DFT-HSE06 predicts that CsOsNO$_{3}$ (Pnma) has a lattice constant a of 8.556 Å, a lattice constant b of 7.426 Å, a lattice constant c of 8.249 Å, a density of 4.881 g/cm³, a mean distance to the nearest neighbour of 1.952 Å and a shortest distance between two atoms of 1.663 Å. Experiment gives it a = 8.409, b = 7.242, c = 8.089 Å (diffraction, on the paper's own axes).
DFT-HSE06 gives the point defect Vac$_\text{Co}^{0}$ in FrCoBr$_{3}$ (P6$_{3}$/mmc) (supercell size: 30 atoms) a calculated gap between filled and empty levels of 0.573 eV, a net spin moment of the cell of 17 μB and a largest spin moment on one atom of 2.862 μB.
r2SCAN+rVV10 gives the point defect Vac$_\text{Te}^{0}$ (site 2 of 2) in NbWSe$_{3}$Te (P3m1) (supercell size: 48 atoms) (remark: doubtful: the cells may differ in a second way, such as a distortion that only some of them made, so their differences needn't come from the stated change) a density of states within about 0.4 eV of the Fermi level of 0.410 states/eV per atom.
r2SCAN+rVV10 predicts that the point defect Vac$_\text{S}^{0}$ (3-fold site) in Cs$_{2}$CaCd$_{2}$S$_{4}$ (C2/m) (vs. pure elements, 36 atoms/cell) has a formation energy of 2.86 eV.
DFT-PBEsol gives HfVN2 (P4/mmm) a density of states within about 0.4 eV of the Fermi level of 0.763 states/eV per atom and an energy of mixing from HfN and VN in the Fm-3m structure of 93.16 meV/atom.
PET-OMAD-S (machine-learned potential) predicts that Mg$_{5}$Zn$_{4}$Al$_{4}$ (I4/m) has a formation energy of -0.04 eV per atom.
DFT-PBEsol predicts that the point defect Al$_\text{Ru}^{0}$ in RuPtZnAl (F$\bar{4}$3m) (supercell size: 32 atoms) has a density of states within about 0.4 eV of the Fermi level of 0.262 states/eV per atom.
DFT-HSE06 predicts that Sr$_{3}$CaSn$_{2}$O$_{8}$ (Amm2) has a formation energy of -2.45 eV per atom.
DFT-HSE06 predicts that a Zr$_{2}$PdAl$_{2}$(1 0 0) slab (P4/mbm) (d$_{slab}$ = 16.2 Å) has a density of states within about 0.2 eV of the Fermi level of 0.262 states/eV per atom.
PET-OMAD-S (machine-learned potential) gives a neutral W vacancy in Be12W (I4/mmm) (52-atom cell, Be-rich) a formation energy of 1.49 eV.
r2SCAN+SOC predicts that the (101) surface of Sr2Cu (I4/mcm) (12.9 Å film) has a density of states within about 0.2 eV of the Fermi level of 0.744 states/eV per atom.
DFT-HSE06 predicts that the (101) surface of Ta5Rh4Pt (P4/mmm) (8.4 Å film) has a density of states within about 0.2 eV of the Fermi level of 0.520 states/eV per atom.
DFT-HSE06 predicts that the point defect Gd$_\text{La}$ in La$_{3}$Pd$_{2}$CuAl$_{3}$ (P31m) (site fraction 1/9) (remark: doubtful: it includes the strain energy of another functional's geometry) has a substitution energy of 0.06 eV.
DFT (LDA) gives a PtPd$_{6}$Au$_{2}$(1 0 0) slab (C2/m) (d$_{slab}$ = 16.7 Å) (remark: doubtful: it includes the strain energy of another functional's geometry) a surface energy of 2.17 J/m².
DFT-r2SCAN gives the point defect Sr$_\text{Mg}$ in MgBeSn$_{2}$As$_{4}$ (I$\bar{4}$) (site fraction 1/4) a calculated widest gap near the Fermi level of 0.674 eV and a calculated gap between filled and empty levels of 0.674 eV.
DFT-PBEsol predicts that BaCaMo$_{2}$O$_{8}$ (I$\bar{4}$) has a formation energy of -2.58 eV per atom.